With HSE06 hybrid DFT, we obtain for Bi2GeSe5Sn (R3m) (remark: doubtful: the gap is so narrow that the bands may be crossed or inverted) a computed lowest direct band-gap energy E_dir of 0.280 eV.
With DD-RSH-CAM, we obtain for potassium dichloroargentate (R-3m) (same cell size and shape as KAuCl2) a computed lowest direct band-gap energy E_dir of 8.093 eV.
With DFT (PBEsol), we obtain for GeSeTeTl2 (P21/m) a computed lowest direct band-gap energy E_dir of 0.471 eV.
With MGGAC, we obtain for Ba3B2Ti3O12 (P-62m) (+0.8% biaxial strain in the (0001) plane) a computed lowest direct band-gap energy E_dir of 3.292 eV.
Calculations on perovskite bismuth indate (Pna21) (biaxially strained by -1.2% in the (001) plane) with DD-r²SCANH yield a computed lowest direct band-gap energy E_dir of 4.897 eV.
With CAM-B3LYP, we obtain for HgZn2Se3 (Imm2) a computed lowest direct band-gap energy E_dir of 3.784 eV.
With optB86b-vdW, we obtain for AlGeTe3 (P-31m) (same cell size and shape as AlSiTe3) a computed lowest direct band-gap energy E_dir of 0.836 eV.
With r²SCAN+D3(BJ), we obtain for roquesite (copper indium sulfide) (biaxially strained by +1% in the (001) plane) a computed lowest direct band-gap energy E_dir of 0.386 eV. Experiment gives unstrained CuInS2 (chalcopyrite, I-42d) a band gap of 1.53 eV (single crystal, 300 K, spectroscopic ellipsometry).